Computed values

BaSrCa$_{2}$Zn$_{4}$Sn$_{4}$ in C2/m, #12 was studied in DFT-LDA (remark: doubtful: it relaxed to a cell whose proportions differ from the given one's by over 8%), where its volume equals 24.6 Å³ per atom. Ni3Te4 in R-3m was studied in r2SCAN meta-GGA, where its volume equals 20.6 Å³ per atom. Within PET-OMat-S (machine-learned potential), CoRh3Bi4S4 in R3 is found to have a volume of 19.4 Å³ per atom. Within GGA-PBEsol, Al$_{2}$SSe$_{2}$ in I4$_{1}$md, #109 (-1.2% uniaxial strain parallel to [110]) is found to have a volume of 26.8 Å³ per atom. MgZn2HgSe4 in Ama2 was studied in GGA-PBEsol, where its volume equals 24.8 Å³ per atom. Zr$_{3}$TiO$_{8}$ in P-43m, #215 (-2.4% biaxial strain parallel to (001)) was studied in rigid-ion Morse (force field), where its volume equals 10.7 Å³ per atom. FePb4 in P4/mcc was studied in MS1 (remark: doubtful), where its volume equals 26.5 Å³ per atom. cubic zinc(II) sulfide was studied in r2SCAN meta-GGA, where its volume equals 19.5 Å³ per atom. Measurements on it find a volume of 20.51 Å³/atom (diffraction). Within MACE-MPA-0 (machine-learned potential), LaScO in P4/nmm, #129 is found to have a volume of 25.7 Å³ per atom. niobium disilicide in P6/mmm, #191 was studied in r2SCAN+rVV10, where its volume equals 14.5 Å³ per atom. As measured, NbSi2 (P6222) has a volume of 14.60 Å³/atom (diffraction). Within r2SCAN meta-GGA, Hf$_{2}$Zr$_{6}$ON in Fm-3m, #225 (-1% uniaxial strain parallel to [110]) is found to have a volume of 18.6 Å³ per atom. Within GGA-PBEsol, Ag$_{2}$CuNTe$_{4}$ in I-4, #82 is found to have a volume of 24.5 Å³ per atom. Within r2SCAN meta-GGA, Fe$_{5}$Ga$_{7}$ in I4mm, #107 is found to have a volume of 15.3 Å³ per atom. Sr2CuWO6 in I4/m was studied in CHGNet 0.3.0 (machine-learned potential), where its volume equals 13.0 Å³ per atom. Measurements on it find a volume of 12.32 Å³/atom (diffraction). Within PET-OMAD-S (machine-learned potential), GaB$_{4}$AsSb$_{4}$ in R3m, #160 is found to have a volume of 18.7 Å³ per atom. Within r2SCAN+D3(BJ), Sn$_{3}$TiS$_{4}$Se$_{4}$ in P2/m, #10 is found to have a volume of 23.8 Å³ per atom.